DFT results

When orthorhombic ZnGa3GeP5 in C222_1 is calculated with DFT-r2SCAN, the E_f is -0.43 eV atom⁻¹.

When Zn2In3 in I-43d is calculated with DFT-r2SCAN, the E_f is 0.17 eV atom⁻¹.

When triclinic CdIn7Ga2ON9 in P1 is calculated with DFT-r2SCAN, the E_f is -0.29 eV atom⁻¹.

When Cu5ZnGe6O18 in P2/m is calculated with DFT-r2SCAN, the E_f is -1.42 eV atom⁻¹.

When ZrTaB4 in P6/mmm is calculated with DFT-r2SCAN, the E_f is -0.89 eV atom⁻¹.

When hexagonal RaPo in P6_3/mmc is calculated with DFT-r2SCAN, the E_f is -1.74 eV atom⁻¹.

We ran PBE0 on orthorhombic perovskite PbZrO3 in Pbam and found that its E_f is -2.56 eV atom⁻¹.

When orthorhombic Cs2Na2Hf4Ge3O16 in Cmm2 is calculated with r2SCANh, the E_f is -2.73 eV atom⁻¹.

When monoclinic Rh2SiAsPTe in P2_1 is calculated with HSEsol, the E_f is -0.74 eV atom⁻¹.

We ran r2SCAN+U on MgCoCr4O8 in F-43m and found that its E_f is -2.38 eV atom⁻¹.

When cubic In3GaBi4 in P-43m is calculated with r2SCAN+rVV10, the E_f is 0.05 eV atom⁻¹.

We ran r2SCANh on triclinic Na2Zn4W4SiO16F6 in P-1 and found that its E_f is -2.44 eV atom⁻¹.

We ran DFT-r2SCAN on tetragonal HfNb3Zn in P4mm and found that its E_f is -0.08 eV atom⁻¹.

When (OF2)(CF4) in Cm is calculated with r2SCAN+rVV10, the E_f is -1.28 eV atom⁻¹.

We ran DFT-r2SCAN on hexagonal Sc3B4S in P-6m2 and found that its E_f is -1.14 eV atom⁻¹.

When tetragonal WSi2O6 in I-42m is calculated with r2SCAN+U, the E_f is -2.50 eV atom⁻¹.

We ran DFT-HSE06 on orthorhombic K5Cu7O6 in Immm and found that its E_f is -0.89 eV atom⁻¹.

When hexagonal V3AlC2 in P6_3/mmc is calculated with DFT-r2SCAN, the E_f is -0.61 eV atom⁻¹.

When hexagonal NbS in P-6m2 is calculated with DFT-r2SCAN, the E_f is -1.07 eV atom⁻¹.

We ran DFT-r2SCAN on YRh(BO3)2 in R-3 and found that its E_f is -2.54 eV atom⁻¹.

When FeOCl-type TiNBr is calculated with rev-vdW-DF2, the E_f is -1.49 eV atom⁻¹.

We ran DFT-r2SCAN on orthorhombic Be3P2 in Ibam and found that its E_f is -0.31 eV atom⁻¹.

When MAX-phase Sc2GaC is calculated with DFT-r2SCAN, the E_f is -0.62 eV atom⁻¹.

We ran r2SCAN+U on Ca2FeMo3O12 in I41/a and found that its E_f is -2.37 eV atom⁻¹.

When TcTeSe in F-43m is calculated with r2SCAN+rVV10, the E_f is -0.49 eV atom⁻¹.

We ran DFT-r2SCAN on triclinic Sc15Sb17S48 in P1 and found that its E_f is -1.14 eV atom⁻¹.

When rhombohedral LiPb2TeO6 in R-3 is calculated with DFT-r2SCAN, the E_f is -1.29 eV atom⁻¹.

When KCaI3 in R3c is calculated with DFT-r2SCAN, the E_f is -1.78 eV atom⁻¹.

We ran DFT-PBEsol on trigonal TlMoO4 in P-3m1 and found that its E_f is -1.58 eV atom⁻¹.

We ran DFT-r2SCAN on rhombohedral CsAu3In6 in R-3m and found that its E_f is -0.29 eV atom⁻¹.

When orthorhombic NbRe2B in Cmcm is calculated with DFT-r2SCAN, the E_f is -0.44 eV atom⁻¹.

When monoclinic LiNiO2 in P2_1/c is calculated with r2SCAN+U, the E_f is -1.49 eV atom⁻¹. Experiment gives LiNiO2 (R-3m) a formation enthalpy of -593.2 kJ/mol (powder, 298 K, high-temperature oxide melt drop solution calorimetry).